Simulation summary

In the lab, LaCoO3 (Pm-3m) shows a volume of 11.15 Å³/atom (diffraction).
Task: estimate the HSE06 result for lanthanum cobaltite [Pm, monoclinic].
Answer: mean atomic volume 14 A^3/atom

Q: What does HSE06 give for Sr₂VWO₆ [I4/m, tetragonal]?
A: The formation energy is -2.8 eV per atom.

Experimentally, CsNiF3 (phase not stated) has a saturation moment per atom of 0.12 μB (4.2 K, not the form ordering near 2.7 K).
Q: What does r2SCAN give for hexagonal cesium nickel fluoride (remark: the magnetic order is undecided)?
A: The magnetic moment per atom is 0.4 μ_B/atom.

Task: estimate the r2SCAN result for EuMgAsF [P4/nmm, tetragonal].
Answer: formation energy -2.2 eV per atom